Calculated properties

wurtzite cadmium monosulfide (P6$_{3}$mc)
functional: GGA-PBEsol
mean electron effective mass: 0.12 electron masses
observed: electron mass = 0.21 m_e (wurtzite, 300 K)

K5Na3O4 (P-43m)
functional: GGA-PBE
mean electron effective mass: 0.37 electron masses

rhombohedral CNNaO (R3m), ε$_{biax}$ = -0.75% in the (0001) plane
functional: mBJ
mean electron effective mass: 0.70 electron masses

SiSe2 (P41212)
functional: GGA-PBEsol
mean electron effective mass: 0.51 electron masses

cubic Br$_{6}$Cs$_{2}$NaY (Fm$\bar{3}$m), fixed Cs$_{2}$NaYCl$_{6}$ cell
functional: r²SCAN
mean electron effective mass: 0.89 electron masses

zincblende boron nitride, ε$_{biax}$ = -1% in the (111) plane
functional: GGA-PBEsol
mean electron effective mass: 0.38 electron masses

InAlP2 (P3m1)
functional: DFT-LDA
mean electron effective mass: 0.35 electron masses

rhombohedral AlGaN$_{2}$ (R3m), ε$_{biax}$ = -1.6% in the (0001) plane
functional: GGA-PBEsol
mean electron effective mass: 0.23 electron masses

antifluorite dilithium selenide, ε$_{biax}$ = +1.5% in the (001) plane
functional: PBE+SOC
mean electron effective mass: 0.49 electron masses

B3 zinc monoxide, at 6 GPa
functional: revPBE+D3(BJ)
mean electron effective mass: 0.15 electron masses
observed: ZnO (P63mc) at ambient pressure: electron mass = 0.24 m_e (298 K)

trigonal Mg$_{2}$N$_{2}$Zn (P$\bar{3}$m1)
functional: GGA-PBEsol
mean electron effective mass: 0.11 electron masses

Na3YLu2S6 (C2/m)
functional: GGA-PBEsol
remark: doubtful
mean electron effective mass: 0.50 electron masses

tetragonal BeS$_{2}$Zn (P$\bar{4}$m2)
functional: GGA-PBEsol
mean electron effective mass: 0.40 electron masses

3C-carborundum, [001] axis strained uniaxially by -2%
functional: GGA-PBE
remark: doubtful: the result may have an error that comes from the set-up or the analysis
mean electron effective mass: 0.30 electron masses
observed: unstrained SiC (zincblende, F-43m): electron mass = 0.31 m_e

zincblende zinc telluride, at 0.5 GPa
functional: LAK
mean electron effective mass: 0.11 electron masses
observed: ZnTe (F-43m) at ambient pressure: electron mass = 0.13 m_e

trigonal cadmium metaphosphate (P$\bar{3}$1m), fixed CdAs$_{2}$O$_{6}$ cell
functional: r²SCAN
mean electron effective mass: 0.29 electron masses